{"formula": "Cs5CuSb2", "sg": "R-3m", "xc": "EV93", "mean clamped-ion dielectric constant": 6.670, "directionally averaged long-wavelength refractive index": 2.583}
{"formula": "Mg2GeO4", "sg": "P-3m1, trigonal", "xc": "DFT-r2SCAN", "mean clamped-ion dielectric constant": 2.974, "directionally averaged long-wavelength refractive index": 1.725, "optical birefringence (extraordinary minus ordinary)": 0.063, "experimental value": "Mg2GeO4 (Fd-3m): refractive index = 1.769 (powder, at 589 nm, grain immersion in white light)"}
{"formula": "Ba3CdO4", "sg": "Cmmm", "xc": "DFT (LDA)", "mean clamped-ion dielectric constant": 4.767, "directionally averaged long-wavelength refractive index": 2.183}
{"formula": "ZnMgS2", "sg": "I-42d, tetragonal", "xc": "DFT-r2SCAN", "mean clamped-ion dielectric constant": 4.507, "directionally averaged long-wavelength refractive index": 2.123, "optical birefringence (extraordinary minus ordinary)": 0.015}
{"formula": "Li2ZrF6", "sg": "P-31m", "xc": "AM05", "mean clamped-ion dielectric constant": 2.352, "directionally averaged long-wavelength refractive index": 1.534, "optical birefringence (extraordinary minus ordinary)": 0.010}
{"formula": "ZnMgSe2", "sg": "Cm, monoclinic", "xc": "DFT-r2SCAN", "mean clamped-ion dielectric constant": 5.198, "directionally averaged long-wavelength refractive index": 2.280}
{"formula": "InAgBr2I2", "sg": "P1, triclinic", "xc": "r²SCAN+D3(BJ)-ATM", "mean clamped-ion dielectric constant": 3.662, "directionally averaged long-wavelength refractive index": 1.913}
{"formula": "Sc7YSr4O16", "sg": "Pm, monoclinic", "xc": "DFT-PBEsol", "mean clamped-ion dielectric constant": 4.542, "directionally averaged long-wavelength refractive index": 2.131}
{"formula": "Ge4S5O3", "sg": "P1, triclinic", "xc": "DFT-r2SCAN", "mean clamped-ion dielectric constant": 4.464, "directionally averaged long-wavelength refractive index": 2.113}
{"formula": "NbAlSr2O6", "sg": "I4/m, tetragonal", "case": "+1.2% uniaxial strain along [110]", "xc": "DFT-r2SCAN", "remark": "doubtful", "mean clamped-ion dielectric constant": 4.236, "directionally averaged long-wavelength refractive index": 2.058}
{"formula": "Ba2InRh3O8", "sg": "R3m", "xc": "DFT-PBEsol", "remark": "doubtful", "mean clamped-ion dielectric constant": 6.448, "directionally averaged long-wavelength refractive index": 2.539}
{"formula": "AlGaMgSeSTe2", "sg": "P1, triclinic", "xc": "DFT-PBEsol", "mean clamped-ion dielectric constant": 7.114, "directionally averaged long-wavelength refractive index": 2.667}
{"formula": "Tl3AsO4", "sg": "P63, hexagonal", "xc": "DFT-r2SCAN", "mean clamped-ion dielectric constant": 4.250, "directionally averaged long-wavelength refractive index": 2.062, "optical birefringence (extraordinary minus ordinary)": 0.046}
{"formula": "Cs4AuBr2Cl", "sg": "P2/m", "xc": "DFT-r2SCAN", "mean clamped-ion dielectric constant": 2.672, "directionally averaged long-wavelength refractive index": 1.635}
{"formula": "Al7P4Sb2As", "sg": "P1", "xc": "DFT-r2SCAN", "mean clamped-ion dielectric constant": 8.508, "directionally averaged long-wavelength refractive index": 2.917}
{"formula": "Rb2P3N3", "sg": "Fmmm", "xc": "DFT-r2SCAN", "remark": "doubtful", "mean clamped-ion dielectric constant": 5.168, "directionally averaged long-wavelength refractive index": 2.273}
{"formula": "Bi3K3TeS2Se3", "sg": "Cm, monoclinic", "xc": "DFT-r2SCAN", "mean clamped-ion dielectric constant": 8.087, "directionally averaged long-wavelength refractive index": 2.844}
{"formula": "NbTaAg2Cs4Se8", "sg": "F222, orthorhombic", "xc": "DFT-PBEsol", "mean clamped-ion dielectric constant": 4.685, "directionally averaged long-wavelength refractive index": 2.165}
{"formula": "AuBa2O2I", "sg": "R-3m, rhombohedral", "xc": "DFT-PBEsol", "mean clamped-ion dielectric constant": 4.205, "directionally averaged long-wavelength refractive index": 2.051, "optical birefringence (extraordinary minus ordinary)": 0.043}
{"formula": "CaRbH2F", "sg": "P4/mmm, tetragonal", "case": "-0.8% uniaxial strain along [100]", "xc": "DFT (LDA)", "mean clamped-ion dielectric constant": 2.932, "directionally averaged long-wavelength refractive index": 1.712}
{"formula": "PdBaO3", "sg": "P63/mmc, hexagonal", "xc": "DFT-PBEsol", "mean clamped-ion dielectric constant": 5.810, "directionally averaged long-wavelength refractive index": 2.410}
{"formula": "Tl2PdCl6", "sg": "Fm-3m, cubic", "xc": "DFT (LDA)", "remark": "doubtful", "mean clamped-ion dielectric constant": 5.007, "directionally averaged long-wavelength refractive index": 2.238}
{"formula": "TeO3", "sg": "Pnna", "xc": "DFT-r2SCAN", "mean clamped-ion dielectric constant": 3.789, "directionally averaged long-wavelength refractive index": 1.947}
{"formula": "PdTlRbF3Br", "sg": "Pm, monoclinic", "case": "-2% biaxial strain in the (001) plane", "xc": "DFT-PBEsol", "remark": "doubtful", "mean clamped-ion dielectric constant": 3.495, "directionally averaged long-wavelength refractive index": 1.870}
{"formula": "SnLi2K2Te4", "sg": "Fmm2, orthorhombic", "case": "+1.2% biaxial strain in the (001) plane", "xc": "r²SCAN+D3(BJ)-ATM", "mean clamped-ion dielectric constant": 5.633, "directionally averaged long-wavelength refractive index": 2.373}
{"formula": "Rh2InCu3O6", "sg": "C2/m, monoclinic", "xc": "DFT-PBEsol", "remark": "doubtful", "mean clamped-ion dielectric constant": 9.415, "directionally averaged long-wavelength refractive index": 3.068}
{"formula": "W2GaAlSc2O12", "sg": "P-3, trigonal", "xc": "DFT-PBEsol", "mean clamped-ion dielectric constant": 5.562, "directionally averaged long-wavelength refractive index": 2.358, "optical birefringence (extraordinary minus ordinary)": -0.228}
{"formula": "ZnSr2O2I2", "sg": "C2/m, monoclinic", "xc": "HLE16", "mean clamped-ion dielectric constant": 3.327, "directionally averaged long-wavelength refractive index": 1.824}
{"formula": "Rh2O3(II)-type Ga2O3", "xc": "DFT-r2SCAN", "mean clamped-ion dielectric constant": 4.203, "directionally averaged long-wavelength refractive index": 2.050, "experimental value": "Ga2O3 (C2/m): refractive index = 1.93; Ga2O3 (β, C2/m): electronic permittivity = 3.6"}
{"formula": "AlGa2BP4", "sg": "I-42m, tetragonal", "xc": "DFT-r2SCAN", "mean clamped-ion dielectric constant": 9.237, "directionally averaged long-wavelength refractive index": 3.039}
{"formula": "Zn6S5O", "sg": "Pm, monoclinic", "xc": "DFT-PBEsol", "remark": "doubtful", "mean clamped-ion dielectric constant": 6.203, "directionally averaged long-wavelength refractive index": 2.491}
{"formula": "LaOH", "sg": "F-43m, cubic", "xc": "SG4", "mean clamped-ion dielectric constant": 4.980, "directionally averaged long-wavelength refractive index": 2.232, "optical birefringence (extraordinary minus ordinary)": 0.000}